Simulation summary

| Compound | Symmetry | Case | Functional | Remark | Result | experimental value |
|---|---|---|---|---|---|---|
| SrMgAu$_{5}$ intermetallic | I$\bar{4}$m2 | (100) face, 3.6 Å thick film | mBEEF | doubtful | density of states within about 0.2 eV of the Fermi energy 0.370 states/eV per atom | - |
| La$_{2}$CoAlO$_{6}$ (lanthanum cobalt aluminum oxide) | R$\bar{3}$ | - | EV93 | - | electron band mass 1.36 m0 | - |
| ZnHg2S3 | P1 | - | DD-r2SCANH | - | computed bandgap 2.0 eV | - |
| CrB-type manganese monoboride | - | - | r2SCAN+rVV10 | - | V/N 8 Å³ per atom | MnB (Pnma): volume 8.58 Å³/atom (diffraction) |